First-principles data

PET-OMat-S (machine-learned potential) gives monoclinic Au$_{3}$Cu$_{2}$Pd$_{2}$Si$_{3}$ (No. 10) (remark: without LO-TO splitting) a highest phonon wavenumber at q = 0 (without LO–TO splitting) of 357 cm⁻¹.
DFT-PBEsol predicts that tetragonal ordered K$_{0.5}$Na$_{0.5}$MgAs (No. 99) ((100) biaxial strain, ε = +1.5%) has a lattice constant c of 7.577 Å, a D$_{calc}$ of 2.850 g/cc, a mean distance to the closest neighbouring atom of 2.900 Å, a shortest Mg–neighbor distance in the first coordination shell of 2.692 Å, a maximum first-shell bond length around magnesium of 2.728 Å and a lattice strain perpendicular to the (100) planes of -0.525 %.
DFT-r2SCAN gives monoclinic Ga$_{2}$HgSn (No. 8) a total DOS at the Fermi energy of 0.408 states/eV per atom.
DFT-r2SCAN predicts that Ag12Sn3Sb (Pmm2) (-0.8% uniaxial strain along [001]) has a lattice parameter a of 4.819 Å, a unit-cell parameter b of 6.081 Å, a lattice constant c of 10.34 Å, a D$_{calc}$ of 9.709 g/cc, a mean distance to the closest neighbouring atom of 2.949 Å and a shortest Sn–neighbor distance in the first coordination shell of 2.943 Å.
LAK gives tetragonal CdPbSe$_{2}$ (No. 115) an average electron effective mass of 0.32 m₀.
DFT-PBEsol predicts that monoclinic ordered W$_{0.4}$Mo$_{0.6}$ (No. 12) has a mean atomic volume of 15.5 Å³/atom.
DFT-r2SCAN predicts that cubic Al$_{2}$W (No. 225) (constrained to the TaAl$_{2}$ lattice) has a theoretical E$_{g}$ of 0.00 eV.
DFT-PBEsol gives Al3AsSb2 (P3m1) (-3% biaxial strain in the (10-10) plane) (remark: without LO-TO splitting) a highest phonon wavenumber at q = 0 (without LO–TO splitting) of 371 cm⁻¹.
DFT (LDA) predicts that tetragonal BO$_{4}$Sb (No. 82) has a Voigt–Reuss–Hill shear modulus of 21.03 GPa, an isotropic Young's modulus in the Voigt–Reuss–Hill (VRH) scheme of 53.77 GPa, a second-order elastic constant C$_{11}$ of 83.99 GPa, a second-order elastic constant C$_{12}$ of 1.41 GPa and a second-order elastic constant C$_{13}$ of 35.01 GPa.
PET-OMAD-S (machine-learned potential) gives tetragonal AlInN$_{3}$Sc (No. 107) (+2% uniaxial strain parallel to [110]) a mean atomic volume of 10.9 Å³/atom.
DFT-PBE gives tetragonal ordered Hf$_{0.25}$Zr$_{0.75}$O$_{2}$ (No. 121) (+0.5% uniaxial strain parallel to [001]) (remark: doubtful) a hole effective mass (harmonic mean over directions) of 1.299 m₀.
PW91 predicts that LuTaO4 (P-4m2) (remark: doubtful) has an average electron effective mass of 0.67 m₀.
DFT-PBE predicts that a free-standing 2D crystal of S$_{2}$W has an E$_{vac}$ − E$_{CBM}$ of 3.87 eV.
DFT-PBE predicts that monoclinic C$_{2}$CsLuO$_{6}$ (No. 15) has a theoretical E$_{g}$ of 4.41 eV.
DFT-PBE gives In3As2Sb (Imm2) (remark: doubtful) a Debye temperature derived from elastic moduli of 216.0 K.
PET-OMat-S (machine-learned potential) gives tetragonal AgGeMn (No. 139) a mean atomic volume of 16.8 Å³/atom.
MACE-MPA-0 (machine-learned potential) gives tetragonal AuBi$_{2}$Ga (No. 123) (remark: without LO-TO splitting) a highest phonon wavenumber at q = 0 (without LO–TO splitting) of 87 cm⁻¹.
DFT-PBEsol predicts that a nanosheet of TiReS4 has a work function of 5.84 eV.
DFT-PBEsol gives tetragonal ordered Ge$_{0.25}$Si$_{0.75}$ (No. 115) ((100) biaxial strain, ε = -1%) a lattice constant c of 5.425 Å, a D$_{calc}$ of 3.207 g/cc, a mean distance to the closest neighbouring atom of 2.352 Å, a shortest Si–neighbor distance in the first coordination shell of 2.341 Å, a maximum first-shell bond length around silicon of 2.384 Å and a lattice strain perpendicular to the (100) planes of 0.550 %.
DFT-HSE06 gives cubic Fe$_{4}$GeMgO$_{8}$ (No. 216) (non-spin-polarized) a theoretical E$_{g}$ of 0.00 eV.
rev-vdW-DF2 predicts that rhombohedral Br$_{3}$Cr (No. 148) has a lattice parameter a of 6.322 Å, a lattice constant c of 18.22 Å, a D$_{calc}$ of 4.609 g/cc, a mean distance to the closest neighbouring atom of 2.503 Å, a shortest Cr–neighbor distance in the first coordination shell of 2.503 Å and a maximum first-shell bond length around chromium of 2.505 Å. In the lab, it shows a = 6.302, c = 18.332 Å (rhombohedral BiI3 type, 300 K, hexagonal setting, powder diffraction) and a density of 4.63 g/cm³.
PET-MAD-S 1.6 (machine-learned potential) predicts that hcp Cd (P63/mmc) has a mean atomic volume of 22.3 Å³/atom. Experimentally, it has a volume of 21.59 Å³/atom (diffraction).
DFT-r2SCAN gives TiTaNbC3 (I4mm) (-0.8% biaxial strain in the (001) plane) a lattice parameter a of 3.112 Å, a lattice constant c of 13.33 Å, a D$_{calc}$ of 9.207 g/cc, a mean distance to the closest neighbouring atom of 2.182 Å, a shortest Ti–neighbor distance in the first coordination shell of 2.194 Å and a maximum first-shell bond length around titanium of 2.204 Å.
rev-vdW-DF2 predicts that monoclinic MoReTe$_{4}$ (No. 12) (+2.4% uniaxial strain parallel to [010]) has a mean atomic volume of 25.4 Å³/atom.